DFT results

| formula | symmetry | system | functional | remark | result | experiment |
|---|---|---|---|---|---|---|
| LuNi4Sn | F-43m | (001) biaxial strain, ε_∥ = +1.5%, ε_⊥ = 0 | PBE | - | mean nearest-neighbour distance 2.631 Å; shortest Ni–neighbor distance in the first coordination shell 2.490 Å; longest center-to-vertex distance in the Ni coordination polyhedron 2.516 Å | - |
| FeNi2 | Cmmm | - | PBE | - | magnetization M 1.34 μB/atom | FeNi2 (alloy, Fm-3m): saturation moment per atom = 1.444 μB (2 K, SQUID) |
| LaFeO3 | R-3c | - | PBEsol | doubtful | spin polarisation near the Fermi level -64.00 %; largest single-site spin moment (m_max) 2.592 μ_B | LaFeO3 (orthorhombic perovskite, Pnma): ordered moment = 3.9 μB (for Fe) |
| ordered Hf0.25Ti0.75O2 | C2/m | +1% biaxial strain parallel to (100) | PBEsol | - | longest center-to-vertex distance in the Ti coordination polyhedron 2.011 Å; ε_⊥ (normal to the (100) plane) -1.288 % | - |
| ordered Ga0.75Al0.25As | I-42m | - | r²SCAN | - | min. optical phonon freq. at Γ (imag. as negative) 85.66 cm⁻¹ | - |
| NbW3Se8 | - | sheet, lattice fixed to that of NbW3S8 | r²SCAN | - | electronic density of states near the Fermi level (within about 0.2 eV) 0.395 states/eV per atom | - |
| ordered Rb0.5Li0.5TaO3 | R3m | - | PBE | doubtful: it includes the strain energy of another functional's geometry | E_f -2.55 eV per atom | - |
| Pb2WTeO8 | I-4 | - | LAK | - | electron band mass 1.34 m₀ | - |